Calculated properties

Task: estimate the HSE06@PBE result for HfSi4C5 (space group #82) (at the lattice parameters of GeSi4C5).
Answer: computed E_g (direct) 2.789 eV

Q: What does PBEsol give for CuZn2O3 (space group #146) (at p = 5 GPa)?
A: The volume is 11.3 Å3/atom.

Q: What does PBE give for Ca4SbBiO (space group #107)?
A: The volume is 26.5 Å3/atom.

Q: What does r²SCAN give for calcite-type indium borate (-1.5% (10-10) biaxial strain)?
A: The unit-cell parameter c is 15.28 Å, the theoretical density is 5.571 g/cm³, the avg. NN distance r_NN is 1.530 Å, the minimum first-shell distance around O is 1.374 Å, the maximum distance from O to its first-shell neighbors is 1.377 Å and the perpendicular strain ε_⊥ along the (10-10) normal is 1.268 %.
Experimentally, unstrained InBO3 (calcite type (NaNO3 structure), hexagonal cell, R-3c) has c = 15.45 Å.

Task: estimate the LDA result for PbHgS2 (space group R3m).
Answer: electron effective mass 0.18 m_e

Task: estimate the PBE+D3(BJ) result for AlB3Sb4 (space group #44).
Answer: density of states within about 0.2 eV of the Fermi energy 0.282 states/eV per atom

Q: What does PBE+D3(BJ) give for NaRbSn2I6 (space group #123) (remark: doubtful; without LO-TO splitting)?
A: The highest phonon wavenumber at q = 0 (without LO–TO splitting) is 354 cm^-1.

Task: estimate the PBE result for W3VS7Se (space group #156) (-2% (0001) biaxial strain).
Answer: density of states within about 0.4 eV of the Fermi energy 0.180 states/eV per atom, spin polarization near E_F -21.72 % and max. atomic spin moment m_s 0.918 μ_B

Q: What does PBEsol give for CdHgTe2 (space group #156)?
A: The volume is 34.5 Å3/atom.

Q: What does PBE give for Ta3W2C5 (space group #139) (at p = 4 GPa)?
A: The density of states within about 0.2 eV of the Fermi energy is 0.342 states/eV per atom.

Task: estimate the r²SCAN result for Pb2TiSnO6 (space group #123).
Answer: computed VBM–CBM gap 2.20 eV

Task: estimate the optB86b-vdW result for rock-salt yttrium bismuthide.
Answer: incompressibility 58 GPa

Task: estimate the PBE result for hafnium diselenide (space group #14) (remark: doubtful).
Answer: ε_s 24.5
Measurements on HfSe2 (CdI2 type, P-3m1) find a static permittivity of 38.2 (in the basal plane, 298 K, infrared reflectance).

Task: estimate the MACE-MPA-0 (machine-learned potential) result for Ni3Sn2Sb2 (space group #12) (-1.5% axial strain in the [001] direction).
Answer: volume 18.4 Å3/atom

Task: estimate the PBEsol result for In4Al2N3P3 (space group #8).
Answer: density of states within about 0.4 eV of the Fermi energy 0.111 states/eV per atom

Q: What does rigid-ion Morse (force field) give for tetragonal zirconia (+3.6% (001) biaxial strain) (remark: doubtful; without LO-TO splitting)?
A: The highest phonon wavenumber at q = 0 (without LO–TO splitting) is 730 cm^-1.
When unstrained ZrO2 (tetragonal, P42/nmc) is measured, the highest zone-centre phonon is 648 cm⁻¹ (powder, Raman spectroscopy).